Simulation summary

HSE06 predicts that CdGa4P4Se (R3m, no. 160) has an average volume per atom of 22 Å³/atom.
GFN1-xTB (tight binding) predicts that GeSi5 (Imm2, no. 44) has an average volume per atom of 22 Å³/atom.
Measurements on unstrained Rb2TeO3 (C2/m) find a volume of 22.73 Å³/atom (diffraction). PET-OMAD-S (machine-learned potential) predicts that Rb2TeO3 (P321, no. 150) (under biaxial strain of -1.5% in the (0001) plane) has an average volume per atom of 23 Å³/atom.
SCAN predicts that ordered ScTe0.5Se0.5 (R-3m, no. 166) has an average volume per atom of 23 Å³/atom.